According to MEAM (force field), NiCoMn₂ [Pmmm, No. 47] has a Voigt–Reuss–Hill shear modulus of 61.75 GPa, a VRH-averaged elastic modulus E of 165.5 GPa, a Hill-averaged Poisson ratio of 0.340, a speed of sound (longitudinal, polycrystalline) of 5.584 km s⁻¹, an aggregate shear-wave velocity VS of 2.748 km s⁻¹ and an elastic Debye temperature θD of 406.4 K.

According to LDA, InGa₅N₆ [P3m1, No. 156] has a directionally averaged hole effective mass (harmonic mean) of 0.475 m0.

According to LDA, InAuBr₄ [C2/m, No. 12] has an average electron effective mass of 0.30 m0.

According to GW (G0W0 from PBEsol), Sc2InAlN4 [I-4m2] (+1.6% biaxial strain in the (100) plane) has a calculated band gap of 2.69 eV.

According to HSE06, A-lanthanum sesquioxide has a calculated Eg (direct) of 5.460 eV. When La2O3 (C-form, Ia-3) is measured, the optical gap is 5.6 eV (film, onset of strong absorption, UV absorption edge).

At the vdW-DF-cx level, TiCo [Pm-3m] (+1.5% biaxial strain in the (001) plane) shows a density of states within about 0.2 eV of the Fermi energy of 1.338 states/eV per atom, an avg. Fermi velocity vF of 3.115 10⁵ m/s and a max. atomic spin moment ms of 0.000 Bohr magnetons.

At the PBE level, MnTaSb [Pnma, No. 62] shows a lattice parameter a of 6.473 Å, a b-axis lattice constant of 4.220 Å and a unit cell dimension c of 7.543 Å.

According to rev-vdW-DF2, ordered Cd₀.₅Zn₀.₅S₀.₅Se₀.₅ [P6̄m2, No. 187] (with the lattice vectors of GeZnSSe) has a calculated band gap of 0.77 eV. Experiment gives Cd0.5Zn0.5S0.5Se0.5 (wurtzite, P63mc) a band gap of 2.45 eV (film, 300 K, optical transmission).

According to PBE, Ta2O5 [Cmmm] has an energy relative to the Pmm2 phase of -43.48 meV per atom.

According to PBE, Ga₃PAs₂ [P3m1, No. 156] (with the lattice vectors of In₃PAs₂) has a calculated band gap of 0.00 eV.

According to PBE+D3, ordered Hg₀.₅Cd₀.₅Se [P3m1, No. 156] has a volume of 28.5 A^3/atom.

At the PBEsol level, NbTi₅N₆ [C2/m, No. 12] (biaxially strained by +1.5% in the (001) plane) shows a volume of 9.7 A^3/atom.